Calculated properties

Crystal & Space group & System & Functional & Result & experimental value \\
\hline
lanthanum indium iodide LaIn2I5 & No. 11 & - & r²SCAN+rVV10 & atomic volume 40 Å^3/atom & - \\
VNa3O2F4 & No. 1 & - & r²SCAN+rVV10 & calculated density 3.08 g/cm3; decomposition energy ΔE_d (compound minus competing phases) 2 meV atom⁻¹; E_coh per atom 4.66 eV per atom & - \\
Ti-Ta-W compound TiTa2W & No. 216 & - & isotropic Eliashberg theory in PBEsol & isotropic Eliashberg T_c 10.2 K & - \\
KSnSb & P63mc & - & HSE06 & calculated energy gap 0.7 eV & optical gap = 0.54 eV (from a Tauc plot for an indirect gap, at an unstated temperature, by diffuse reflectance) \\
Pd3Pt2ZnSe & Pmm2 & wavelength: 633, thickness: 10 & PBEsol & mean absorption cross section per unit volume of a small sphere in water at wavelengths from 400 to 700 nm 15.0 μm² per μm³; mean absorption cross section per unit volume of a small sphere in water at wavelengths from 700 to 1350 nm 2.6 μm² per μm³; avg. imaginary dielectric constant from band-to-band transitions (800–2500 nm) 67.0 & - \\
neodymium titanium oxide Nd2Ti2O7 & No. 227 & - & r²SCAN, of the electrons alone, at long wavelengths & refractive index (RI) 2.354; birefringence δ 0.000 & - \\
tetragonal rutile SnO2 & - & - & r²SCAN+rVV10 & hole effective mass in the heaviest direction 1.90 m_e; splitting between the top two valence bands at the VBM 0.77 eV; minimum energy separation to the next conduction band for states near the CBM 4.88 eV; minimum VB1–VB2 splitting over states near the VBM 0.64 eV & - \\
BiSbS3 & P21/m & - & r2SCAN & static dielectric constant κ 71 & - \\
ZnHf(BO3)2 & R-3 & - & PBEsol, quasi-harmonic to first order & α_L (directional mean, 300 K, PBEsol) 7.1 ppm/°C; mean linear CTE (300–1000 K, PBEsol) 8.4 ppm/°C; Grüneisen γ (PBEsol, 300 K) 1.18 & - \\
lithium zirconium sulfide LiZr2S4 & No. 227 & - & PBEsol, Reuss's bound at 300 K & bulk modulus in the Reuss approximation at 300 K calculated with the PBEsol functional 59.3 GPa & - \\
AlSr2HO3 & No. 107 & - & r2SCAN & static dielectric constant κ 11 & - \\
Lu2O2F4 & No. 2 & - & r2SCAN & net magnetization 0.0 μB per atom & - \\